| crystal | space group | case | theory | result | experimental value |
|---|---|---|---|---|---|
| Co1 F6 Hf1 | Fm-3m, No. 225 | - | GGA-PBEsol | spin polarisation in the vicinity of the Fermi level -100 %; max. atomic spin moment ms 2.563 Bohr magnetons | - |
| Ni1 Si4 Zr1 | R-3m, No. 166 | - | MACE-MPA-0 (machine-learned potential) | mean atomic volume 15.8 Å^3/atom | - |
| C2 Si1 Ta1 | P63mc, No. 186 | - | GGA-PBEsol | D(E) averaged from about 0.2 eV below to about 0.2 eV above EF 0.344 states/eV per atom | - |
| titanium mononitride | P63/mmc, No. 194 | - | PET-MAD-S 1.6 (machine-learned potential) | formation energy per atom -1.91 eV/atom | TiN (B1, Fm-3m): formation enthalpy -336.2 kJ/mol (298 K) |
| B1 In1 P2 | P-4m2, No. 115 | - | HSE | calculated min. direct gap 1.190 eV | - |
| tungsten disulphide | Fd-3m, No. 227 | - | r²SCAN | mean atomic volume 17.6 Å^3/atom | WS2 (R3m): volume 17.74 Å³/atom (diffraction) |
| Lu1 O8 Sc1 Ta2 | P2, No. 3 | -1.5% strain applied along the [001] axis | GGA-PBEsol | hole conductivity effective mass (directional harmonic mean) 2.232 m_e | - |
| cadmium(II) fluoride | - | 2D sheet, uniaxial Δa/a0 = +1.6%, with a the shortest lattice vector | HSEsol | valence band maximum below the vacuum level 10.35 eV | - |
| Ag4VO4 | I-4 | +1% biaxial strain in the (100) plane, other dimensions held | GGA-PBEsol | average nearest-neighbor distance ⟨dNN⟩ 1.963 Å; shortest Ag–X distance (X in the first shell) 2.249 Å; maximum distance from Ag to its first-shell neighbors 2.416 Å | - |
| Fe2 Mn1 Pt1 | Pmm2, No. 25 | +1.5% strain applied along the [010] axis | DFT-LDA | D(E) averaged from about 0.2 eV below to about 0.2 eV above EF 0.897 states/eV per atom; spin polarisation in the vicinity of the Fermi level -9.04 %; max. atomic spin moment ms 3.242 Bohr magnetons | - |
| Ga1 In1 O6 Sc2 | R3, No. 146 | - | SevenNet-l3i5 (machine-learned potential) | mean atomic volume 11.8 Å^3/atom | - |
| As2 Ga4 P1 Sb1 | I-42m, No. 121 | lattice parameters set to In4PAs2Sb values | GFN1-xTB (tight binding) | minimum optical phonon frequency ω_min at the Γ point (imaginary modes negative) 66.09 cm^-1 | - |